Computed values

Na₃Ba₂CaP₂Sb in No. 38
functional: r2SCAN+D4
cell volume per atom: 28.2 Å³/atom

Cs₅HBr₂F₂ in No. 12
functional: DFT (r2SCAN)
mean high-frequency relative permittivity: 2.524
polarization-averaged long-wavelength refractive index: 1.589

BaAuInGe₂ in No. 119
functional: BLYP
mean density of states in a window of roughly ±0.2 eV centred on EF: 0.248 states/eV per atom

HgSe in No. 62, (100) in-plane biaxial strain of -0.75%
functional: rVV10
cell volume per atom: 28.7 Å³/atom
expt.: unstrained HgSe (F-43m): volume = 27.98 Å³/atom (diffraction)